{"compound": "B2 AlRh", "space_group": "Pm-3m", "method": "r2SCAN meta-GGA", "transverse speed of sound in a polycrystal [km/s]": 3.599, "elastic Debye temperature [K]": 505.7}
{"compound": "monoclinic ordered Ga0.5ScAl0.5BN3", "space_group": "Cm", "system": "+1% [100] uniaxial strain", "method": "GGA-PBE", "lattice constant a [Å]": 10.71, "lattice constant b [Å]": 2.975, "lattice constant c [Å]": 8.086, "density [g/cm³]": 3.826, "mean distance to the nearest neighbour [Å]": 1.737, "shortest distance from Sc to its first shell of neighbours [Å]": 2.029}
{"compound": "trigonal AgCuSnBi", "space_group": "P3m1", "method": "rSCAN", "remark": "doubtful", "mean Fermi velocity [10⁵ m/s]": 8.945}
{"compound": "1T-HfSe2", "space_group": "P-3m1", "system": "-1.5% biaxial strain in the (0001) plane, other dimensions held", "method": "PBE+D3(BJ)", "energy relative to the unstrained cell [meV/atom]": 5.265, "mean in-plane stress, positive in tension [GPa]": -2.328}
{"compound": "Li2TiF6", "space_group": "P42/mnm", "system": "-1.5% uniaxial strain along [100]", "method": "B3LYP", "computed band gap [eV]": 6.82}
{"compound": "hcp Sr", "space_group": "P63/mmc", "method": "r2SCAN meta-GGA", "density of states within about 0.2 eV of the Fermi level [states/eV per atom]": 1.176}
{"compound": "orthorhombic ordered Ta0.5Nb0.5N", "space_group": "Imm2", "method": "MACE-MPA-0+D3(BJ) (machine-learned potential)", "shear modulus (Hill average) [GPa]": 163.4, "Young's modulus (Hill average) [GPa]": 429.3, "Poisson's ratio (Hill average)": 0.314, "longitudinal speed of sound in a polycrystal [km/s]": 7.185, "transverse speed of sound in a polycrystal [km/s]": 3.741, "elastic Debye temperature [K]": 564.9}
{"compound": "monoclinic In3Ga3S2Se4", "space_group": "Cm", "system": "(001) biaxial strain, ε∥ = -2.25%, ε⊥ = 0", "method": "PBE+D3(BJ)", "mean distance to the nearest neighbour [Å]": 2.491, "shortest distance from Se to its first shell of neighbours [Å]": 2.476, "longest distance from Se to its first shell of neighbours [Å]": 2.616}
{"compound": "InAl3B4N8", "space_group": "Pmm2", "method": "r²SCAN+D3(BJ)", "remark": "doubtful: it includes the strain energy of another functional's geometry", "energy of formation [eV/atom]": -0.52}
{"compound": "SnSi2Ge3", "space_group": "Cc", "method": "PET-MAD-S 1.6 (machine-learned potential)", "remark": "without LO-TO splitting", "top optical phonon [cm-1]": 393}
{"compound": "orthorhombic CsCuBr3", "space_group": "C2221", "system": "(010) in-plane biaxial strain of -0.5%", "method": "GGA-PBEsol", "energy relative to the unstrained cell [meV/atom]": 0.201, "mean in-plane stress, positive in tension [GPa]": -0.166}
{"compound": "orthorhombic ordered Sn0.5Si0.5O2", "space_group": "Cmmm", "system": "(001) in-plane biaxial strain of +3%", "method": "r2SCAN meta-GGA", "energy relative to the unstrained cell [meV/atom]": 21.91, "mean in-plane stress, positive in tension [GPa]": 11.35}
{"compound": "orthorhombic HfZrN", "space_group": "Cmmm", "system": "pressurized to 4 GPa", "method": "GGA-PBEsol", "longest distance from Zr to its first shell of neighbours [Å]": 2.234, "change in volume [%]": -1.911}
{"compound": "GaAs", "method": "r2SCAN meta-GGA", "lattice constant a [Å]": 5.668, "density [g/cm³]": 5.277, "mean distance to the nearest neighbour [Å]": 2.454, "shortest distance from Ga to another atom [Å]": 2.454, "measured": "a = 5.653 Å (zincblende, 300 K), density = 5.32 g/cm³ (zincblende, 300 K)"}
{"compound": "monoclinic ordered W0.5Mo0.5S1.5Se0.5", "space_group": "Cm", "system": "(100) biaxial strain, ε∥ = +3%, ε⊥ = 0", "method": "PET-OMat-S+D3(BJ) (machine-learned potential)", "energy relative to the unstrained cell [meV/atom]": 25.60, "mean in-plane stress, positive in tension [GPa]": 7.162}
{"compound": "monoclinic ZrPtS4", "space_group": "P2/m", "method": "GGA-PBE", "computed band gap [eV]": 0.53}
{"compound": "hexagonal HgZn2Te3", "space_group": "P63mc", "method": "MACE-MPA-0 (machine-learned potential)", "elastic constant C44 [GPa]": 15.64, "Poisson's ratio (Hill average)": 0.315, "longitudinal speed of sound in a polycrystal [km/s]": 3.270, "transverse speed of sound in a polycrystal [km/s]": 1.701, "elastic Debye temperature [K]": 178.3}
{"compound": "hexagonal Rb6AuCuO2", "space_group": "P-6m2", "system": "(0001) in-plane biaxial strain of +3.6%", "method": "GGA-PBEsol", "lattice constant a [Å]": 7.756, "lattice constant c [Å]": 6.849, "density [g/cm³]": 3.747, "mean distance to the nearest neighbour [Å]": 2.905, "shortest distance from Cu to its first shell of neighbours [Å]": 3.883, "longest distance from Cu to its first shell of neighbours [Å]": 4.793}
{"compound": "hexagonal HgS", "space_group": "P63mc", "method": "Stillinger-Weber (force field)", "volume [Å³/atom]": 25.1, "measured": "HgS (F-43m): volume = 25.05 Å³/atom (diffraction)"}
{"compound": "Ta2O5", "space_group": "C2/m", "method": "PET-OMat-S (machine-learned potential)", "volume [Å³/atom]": 18.6, "measured": "Ta2O5 (Pmmm): volume = 12.73 Å³/atom (diffraction)"}
{"compound": "ordered HfTe0.5Se0.5S", "system": "two-dimensional crystal", "method": "r2SCAN meta-GGA", "mean electron mass [m_e]": 0.41}
{"compound": "NaCrO2", "space_group": "C2/m", "system": "at 12 GPa", "method": "GGA-PBEsol", "volume [Å³/atom]": 9.2}
{"compound": "TiPtAl2", "space_group": "Pmc21", "method": "PET-OMat-S (machine-learned potential)", "volume [Å³/atom]": 15.6}
{"compound": "hexagonal TlSe", "space_group": "P63/mmc", "system": "relaxed from the NiAs structure type", "method": "r2SCAN meta-GGA", "density of states within about 0.2 eV of the Fermi level [states/eV per atom]": 0.332, "energy relative to the I4/mcm structure [meV/atom]": 63.30}